Q: What does GGA-PBE give for Mg$_{2}$Co$_{3}$Si (magnesium cobalt silicide) (R$\bar{3}$m, No. 166)?
A: The largest atom-resolved magnetic moment is 0.98 Bohr magnetons, the saturation magnetisation μ_0M_s is 0.40 T, the spin polarization ratio at the Fermi energy (absolute value) is 63 % and the min(E$_{non}$-FM) − E$_{FM}$ is 4 meV per magnetic atom.

Task: estimate the r²SCAN result for B6 Ba2 Ca1 O12 (R$\bar{3}$m, No. 166).
Answer: calculated E$_{g}$^dir 5.58 eV

Task: estimate the r²SCAN result for BaGa$_{2}$Te$_{4}$ (barium gallium telluride) (I422, No. 97).
Answer: crystal density 5.21 g/cm3 and E$_{compound}$ − E$_{competing}$ phases 7 meV per atom

Q: What does GGA-PBE give for HfFeSb (hafnium iron antimonide) (Pnma, No. 62)?
A: The net magnetization is 0.00 μB per atom.

Q: What does PBE+U give for Ba$_{2}$VO$_{4}$ (barium vanadium oxide) (I4/mmm, No. 139)?
A: The crystal density is 5.96 g/cm3.

Task: estimate the GGA-PBE result for CaBe2Ge2 (P4/nmm).
Answer: V/N 16.0 Å^3/atom
Experiment gives it a volume of 16.03 Å³/atom (diffraction).

Task: estimate the r²SCAN result for Fe$_{2}$BeSi (iron beryllium silicide) (Fm$\bar{3}$m, No. 225) (NSP calculation).
Answer: crystal density 6.50 g/cm3, E$_{coh}$ 4.58 eV per atom and DOS at E$_{F}$ 1.062 per eV per atom

Q: What does r2SCAN+rVV10 give for K4SrAs2 (R-3m)?
A: The V/N is 43.3 Å^3/atom.